## TiMoSi2C4 [P3m1], at 16 GPa
PET-OMat-S (machine-learned potential) results
lowest zone-center optical phonon frequency (negative if imaginary): 66.76 cm⁻¹

## HfReTi<sub>2</sub> [No. 71]
MACE-MPA-0 (machine-learned potential) results
remark: without LO-TO splitting
highest-frequency Γ mode without LO–TO splitting: 263 cm⁻¹

## AsC<sub>2</sub>GeZr<sub>4</sub> [No. 187]
HSE results
density of states within about 0.2 eV of the Fermi energy: 0.288 states/eV per atom

## Sb2S3 [P21/c]
optB86b-vdW results
theoretical smallest direct gap: 1.576 eV
experiment: Sb2S3 (Pnma): smallest direct gap 1.72 eV (single crystal, optical absorption)

## half-Heusler GeHfPt, +2.4% isotropic strain within the (111) plane
r²SCAN results
a-axis length: 6.191 Å
mass density: 12.51 g/cm3
average nearest-neighbor distance ⟨d<sub>NN</sub>⟩: 2.630 Å
distance from germanium to the closest atom in its first coordination shell: 2.622 Å
longest Ge–X distance (X = first-shell neighbor): 2.700 Å
strain perpendicular to the (111) plane: -1.754 %

## zincblende beryllium sulfide, +1% isotropic strain within the (110) plane
sX-LDA results
remark: without LO-TO splitting
highest-frequency Γ mode without LO–TO splitting: 588 cm⁻¹

## ordered GaP<sub>0.5</sub>As<sub>0.5</sub> [No. 31]
HSE results
theoretical band gap: 2.0 eV
experiment: GaP0.5As0.5 (alloy, F-43m): band gap 2.05 eV

## SiO<sub>2</sub> (silica) [No. 20], at 4 gigapascals
r²SCAN results
a-axis length: 4.611 Å
length of lattice vector b: 8.611 Å
c: 7.816 Å
mass density: 2.572 g/cm3
average nearest-neighbor distance ⟨d<sub>NN</sub>⟩: 1.602 Å
distance from oxygen to the closest atom in its first coordination shell: 1.595 Å
experiment: SiO2 (C2221): a = 5.034, b = 8.755, c = 8.212 Å (diffraction, on the paper's own axes); SiO2 (α-tridymite, C2221) at ambient pressure: density 2.26 g/cm³ (natural mineral)